Within AK13, WZnO4 in C2/c, No. 15 is found to have a theoretical minimum direct energy gap of 3.760 eV.

Within MACE-MPA-0 (machine-learned potential), CoIrV6 in I4/mmm, No. 139 (remark: without LO-TO splitting) is found to have a highest Γ-point phonon frequency of 283 1/cm.

C3Cl3N3 in C2/c, No. 15 (external pressure of 2 GPa) was studied in SevenNet-0+D3(BJ) (machine-learned potential), where its atomic volume equals 15 Å^3/atom. As measured, C3Cl3N3 (Pmmn) at ambient pressure has a volume of 21.63 Å³/atom (diffraction).

Within evGW0@PBEsol, Na2H4InO4Br in P4/nmm, No. 129 (lattice parameters set to Na2H4InO4Cl values) is found to have a theoretical minimum direct energy gap of 6.147 eV.

NbS2 in P-6m2, No. 187 (external pressure of 1 GPa) was studied in r2SCAN+D3(BJ), where its dilatation ΔV/V equals -2.456 %.

Within PET-OMAD-S (machine-learned potential), Sr4Mg4SnGe3 in Pm is found to have a G_VRH of 30.30 GPa, an E_VRH of 72.28 GPa, a ν_VRH of 0.193, a v_L (polycrystal) of 4.371 km/s, a polycrystalline transverse sound velocity of 2.697 km/s and a Debye temperature (elastic) of 298.8 K.

Within PBEsol, HgCdSSe in Cm is found to have a ΔH_f of -0.4 eV per atom.

Al4RhIr2 in R-3m, No. 166 was studied in PET-OMat-S (machine-learned potential), where its G_VRH equals 72.95 GPa, its E_VRH equals 191.5 GPa, its elastic stiffness coefficient c11 equals 284.1 GPa, its elastic stiffness coefficient c12 equals 118.9 GPa, its elastic stiffness coefficient c13 equals 119.4 GPa and its elastic stiffness coefficient c33 equals 252.6 GPa.